{"compound": "WO3", "space_group": "Pbcn", "system": "+0.5% uniaxial strain along [100]", "method": "DFT (r2SCAN)", "mean atomic volume [A^3/atom]": 13.5, "experiment": "unstrained WO3 (P21/c): volume = 13.24 Å³/atom (diffraction)"}
{"compound": "AgAlS2", "space_group": "P4_2/m", "system": "on the lattice of AgAlSe2", "method": "DFT-PBEsol", "theoretical energy gap [eV]": 3.05, "experiment": "unstrained AgAlS2 (chalcopyrite, I-42d): band gap = 3.13 eV"}
{"compound": "KLi2SbSe3S", "space_group": "Cm", "method": "hybrid DFT (HSE06)", "theoretical direct gap E_g,dir [eV]": 2.255}
{"compound": "SrCaS2", "space_group": "P4/mmm", "system": "+1.5% biaxial strain in the (001) plane", "method": "r2SCAN+D3(BJ)", "mean atomic volume [A^3/atom]": 25.7}